GLLB-SC predicts that Sn₂GeSi₇ (Cm, #8) (-1% biaxial strain parallel to (010)) has a hole mass (harmonic mean over directions) of 0.178 m_e.
MACE-MPA-0 (machine-learned potential) predicts that TaIrCo₂ (P4/mmm, #123) has a shear modulus (Hill average) of 146.0 GPa, a Young's modulus (Hill average) of 375.5 GPa, an elastic constant C11 of 462.6 GPa, an elastic constant C12 of 236.3 GPa, an elastic constant C13 of 208.8 GPa and an elastic constant C33 of 404.5 GPa.
GFN1-xTB (tight binding) gives Ga₆N₅P (Cm, #8) (under uniaxial strain of +4.5% in the [010] direction) a volume of 14.9 Å³/atom.
DFT-PBE gives Mn₂AuAl (Pmmm, #47) a calculated band gap of 0.00 eV.
DFT-PBEsol predicts that half-Heusler LuNiSb (F4̄3m, #216) has an energy of formation of -0.94 eV/atom.
DFT-PBEsol gives ZrTi₃O₈ (P2, #3) (under uniaxial strain of -1.6% in the [001] direction) (remark: doubtful) a hole mass (harmonic mean over directions) of 2.245 m_e.
HSE06@PBE predicts that GaBNP (P6̄m2, #187) has a calculated smallest direct gap of 1.336 eV.
MACE-MPA-0 (machine-learned potential) predicts that InAgO (P4/mmm, #123) has a bulk modulus of 83 GPa.
DFT-PBEsol predicts that AlGa3SbP3 (R3m) (on the lattice of AlGa3AsP3) has a mean electron mass of 0.20 m_e.
PBE+D3 gives Al₅C₃N (P6₃/mmc, #194) (under uniaxial strain of -2% in the [0001] direction) a mean electron mass of 0.34 m_e.
DFT (LDA) gives Mg₅HgTe₆ (P3m1, #156) a density of 4.650 g/cm³, a mean distance to the nearest neighbour of 2.757 Å, a lattice constant a of 4.514 Å and a mean distance from the Mg site to its 4 nearest neighbours of 2.757 Å.
rev-vdW-DF2 predicts that BaSrRu₂O₆ (Imm2, #44) (external pressure of 10 GPa) has a net moment of 0.31 μB/atom.
DFT-PBEsol predicts that CrF₃ (R3̄c, #167) has a largest spin moment on one atom of 2.373 μB. Experiment gives it an ordered moment of 3 μB (for Cr, 4.2 K).
hybrid DFT (HSE06) gives AgCuGa₂Se₄ (I4̄, #82) (external pressure of 3 GPa) a calculated band gap of 1.41 eV.
r2SCAN+rVV10 predicts that VSe₂ (P3̄m1, #164) (keeping the SnSe₂ lattice) has a net moment of 0.39 μB/atom.
DFT-PBE gives MgCdZn₂O₄ (Amm2, #38) a mean electron mass of 0.18 m_e.
rev-vdW-DF2 predicts that KTeSeO₆ (Imma, #74) has a density of states within about 0.4 eV of the Fermi level of 0.095 states/eV per atom.
DFT-PBE gives ZrSiS (P4/nmm, #129) (remark: without LO-TO splitting) a top optical phonon of 344 cm-1. Experiment gives it a highest zone-centre phonon of 347 cm⁻¹ (tetragonal PbFCl-type, single crystal, 300 K, Raman spectroscopy).
DFT-PBEsol predicts that wurtzite BN has a static permittivity of 6.7. In experiments on BN (phase not stated), the static permittivity is 4.2 (ceramic, 298 K, at 1 MHz).
DFT-PBE gives Hf₃ZrO₈ (Pmm2, #25) (under uniaxial strain of +3% in the [010] direction) a lattice constant a of 3.534 Å, a lattice constant b of 7.409 Å, a lattice constant c of 5.236 Å, a density of 9.141 g/cm³, a mean distance to the nearest neighbour of 2.065 Å and a shortest distance from O to its first shell of neighbours of 2.048 Å.
GFN1-xTB (tight binding) gives TiPtSe₄ (P3̄m1, #164) (+2% biaxial strain parallel to (0001)) (remark: doubtful: it relaxed to a cell whose proportions differ from the given one's by over 8%) a volume of 19.3 Å³/atom.
DFT-PBEsol predicts that PtPdNi₂Ge₄ (Pm, #6) (under uniaxial strain of -2.4% in the [010] direction) has a longest distance from Pt to its first shell of neighbours of 2.932 Å and a mean transverse strain of 0.969 %.
DFT (r2SCAN) predicts that Ti₂WSi₂Ge₄ (C2, #5) (under uniaxial strain of +0.8% in the [010] direction) has a lattice constant a of 4.819 Å, a lattice constant b of 8.441 Å, a lattice constant c of 6.618 Å, a density of 7.726 g/cm³, a mean distance to the nearest neighbour of 2.594 Å and a shortest distance from W to its first shell of neighbours of 2.602 Å.
PBEsol+D3(BJ) gives In₂GaPSb₂ (P3m1, #156) a volume of 28.5 Å³/atom.